Simulation summary

| Formula | Space group | System | Method | Remark | Result | expt. |
|---|---|---|---|---|---|---|
| Zn4P6ON12 | I-43m, #217 | point defect Zn_N, Δμ from equilibrium with the host's decomposition products | r2SCAN with HSE06 band edges | further charges may be stable | formation energy with Fermi level in mid gap 4.69 eV | - |
| C18H18Br2N2 | P21/c, #14 | point defect V_N | DD-RSH-CAM | - | transition level above valence band (+1/0) 1.77 eV; transition level below conduction band (+1/0) 3.98 eV; transition level above valence band (0/-1) 5.25 eV; transition level below conduction band (0/-1) 0.50 eV | - |
| SmMgPd | P-62m | (10-10) surface, ending in Sm over Pd | r²SCAN | - | tensile surface stress averaged over directions 0.4 N/m | - |
| GeTa2O6 | Cc, #9 | point defect Ti_Ta, crystallographic site 4a located at 0.16, 0.25, 0.37 | r2SCAN with HSE06 band edges | - | unpaired electrons (charge +1) 0.00; unpaired electrons (charge 0) 1; unpaired electrons (charge -1) 0.00; unpaired electrons (charge -2) 1 | - |
| InSbSe | Pm | Se vacancy, site 1b at 0.08 0.5 0.81, in the growth that favours it most | r2SCAN+rVV10 with HSE06 band edges | - | formation energy with Fermi level at valence band top (charge +2) 1.85 eV; formation energy with Fermi level at valence band top (charge +1) 1.57 eV; formation energy with Fermi level at valence band top (charge 0) 1.38 eV; formation energy with Fermi level at valence band top (charge -1) 2.52 eV | - |
| CuAlxGa1−xS2 (x = 0.5) | I-42d, #122 | randomly mixed alloy | r²SCAN | - | mean nearest neighbour distances (Al–S) 2.27 Å; mean nearest neighbour distances (Ga–S) 2.29 Å | - |
| FeSi64(100) surface | P-43m, #215 | outermost layer 7 Si (out of 8 Si), subsurface FeSi8 | r²SCAN | - | work function 4.7 eV | - |
| hexagonal Mn5Si3 | P63/mcm | (0001) surface, ending in half a plane of Mn over Mn3Si3 | r²SCAN | - | moment within spheres of topmost atoms (Mn) 3.55 μB | - |
| SrSc2F8 | C2/m | Sr on Sc's site | r2SCAN with HSE06 band edges | further charges may be stable | zero phonon line (electron capture at charge 0) 5.90 eV; relaxation energy (electron capture at charge 0) 2.60 eV; mean phonon energy (electron capture at charge 0) 57 meV; lower bound on the Huang Rhys factor (electron capture at charge 0) 45.4; classical barrier to nonradiative capture (electron capture at charge 0) 1.05 eV; emission peak if radiative (electron capture at charge 0) 3.30 eV | - |
| InAlAs2 | R3m, #160 | point defect Fe_In | r2SCAN+rVV10 with HSE06 band edges | - | transition level above valence band (0/-1) 0.82 eV; transition level below conduction band (0/-1) 0.56 eV | - |
| Co3Ga2Ge(110) surface | Cmmm, #65 | outermost layer a half layer of Ge, subsurface Co | r²SCAN | - | surface energy 1.6 J/m2 | - |
| MgCdZn2Se4 | I-42m, #121 | point defect N_Se | r2SCAN+rVV10 with HSE06 band edges | further charges may be stable | transition level above valence band (0/-1) 0.34 eV; transition level below conduction band (0/-1) 2.09 eV | - |
| Ba2CaTeO6 | Fm-3m | interstitial H, in the growth that favours it most | r2SCAN with HSE06 band edges | - | formation energy with Fermi level at valence band top (charge +1) -1.28 eV; formation energy with Fermi level at valence band top (charge 0) 2.99 eV; formation energy with Fermi level at valence band top (charge -1) 6.62 eV | - |
| Ho2Si4CN6 | P21/c, #14 | point defect Zr_Ho, lattice site 4e (0.16, 0.09, 0.42), growth environment where the defect forms most readily | r2SCAN with HSE06 band edges | further charges may be stable | formation energy with Fermi level in mid gap 0.32 eV | - |
| Ca2Nb2O7(110) surface | Cmc21, #36 | outermost layer CaO, subsurface O, from the bulk band edges | HSE06 | - | electron affinity 2.6 eV | - |
| gamma-In2Se3 | P61 | (11-20) surface, ending in Se over Se and In6Se6, from the bulk band edges | HSE06 | - | ionization energy 6.4 eV | - |
| NbAs(0001) surface | P-6m2, #187 | outermost layer a half layer of As, subsurface Nb | r²SCAN | - | surface energy 2.5 J/m2 | - |
| Ba3YMnS6 | R-3c | (11-20) surface, ending in 2 Ba over 2 S | r2SCAN+rVV10 | - | tensile surface stress averaged over directions 0.2 N/m | - |
| SrSeO3(010) surface | P21/m, #11 | outermost layer O, subsurface SrSeO | r²SCAN | - | surface energy 0.5 J/m2 | - |
| NaCl-type PrO(111) surface | - | outermost layer O, subsurface Pr | r²SCAN | - | work function 3.7 eV | - |
| Na3NdSc2Te6 | C2/m, #12 | point defect V_Te, 8j site at (0.25, 0.18, 0.27), most favorable growth conditions for the defect | r2SCAN+rVV10 with HSE06 band edges | further charges may be stable | formation energy with Fermi level at valence band top (charge +2) -0.93 eV; formation energy with Fermi level at valence band top (charge +1) 0.47 eV; formation energy with Fermi level at valence band top (charge 0) 1.96 eV | - |
| c-Si | - | C_i-Au_Si | HSE06 | Au_Si–C_i can rearrange into a lower defect | binding energy (positive if they attract) (Au_Si(0) + C_i(0) → Au_Si–C_i(0)) 1.44 eV; binding energy (positive if they attract) (Au_Si(-1) + C_i(-1) → Au_Si–C_i(-2)) 1.57 eV | - |
| CaAgScS3 | P21/m | interstitial H | r2SCAN with HSE06 band edges | - | zero phonon line (electron capture at charge 0) 0.79 eV; relaxation energy (electron capture at charge 0) 0.46 eV; mean phonon energy (electron capture at charge 0) 48 meV; classical barrier to nonradiative capture (electron capture at charge 0) 0.06 eV | - |
| Sc2VO4(AsO4) | I-4m2, #119 | interchange of one As atom and one V atom, charge: 0 | r²SCAN | - | energy to exchange two nearby atoms -0.06 eV | - |
| Sc4Co7Ge6 | Im-3m | (100) surface, ending in Ge over Co5Ge4 | r²SCAN | - | work function 4.8 eV | - |
| Ge3N4(11-20) surface | P31c, #159 | outermost layer a half layer of N, subsurface Ge, from the bulk band edges | HSE06 | - | ionization energy 8.3 eV | - |
| Pa3Rh3Sb4 | I-43d, #220 | point defect Ge_Sb | HSE06 | - | transition level above valence band (0/-1) 0.00 eV; transition level below conduction band (0/-1) 0.91 eV | - |
| Bi3Ga5O12 | Ia-3d | O vacancy | HSE06 | further charges may be stable | transition level above valence band (+2/0) 2.28 eV; transition level below conduction band (+2/0) 2.13 eV | - |
| ScRh3Si7 | R-3c, #167 | dilute-limit P incorporation | r²SCAN | it replaces Si | heat of solution at saturation 2.01 eV; change of volume -0.3 Å³ per solute atom | - |
| Y2Co12P7 | P-6, #174 | - | r²SCAN | - | net magnetic moment 0.4 μB/atom | saturation moment per atom 0.1762 μB (powder, 1.4 K, pulsed-field magnetisation up to 56 T) |
| anti-K2NiF4-type Ca4Bi2O(001) surface | - | outermost layer Ca, subsurface Bi | r2SCAN+rVV10 | - | outer atoms move out from slab middle (Ca) -0.10 Å | - |
| 2H-AgFeO2 | P63/mmc | (11-20) surface, ending in AgFeO2 over AgFeO2 | r2SCAN+U | - | outer atoms move out from slab middle (Ag) -0.06 Å; outer atoms move out from slab middle (Fe) -0.21 Å; outer atoms move out from slab middle (O) 0.00 Å | - |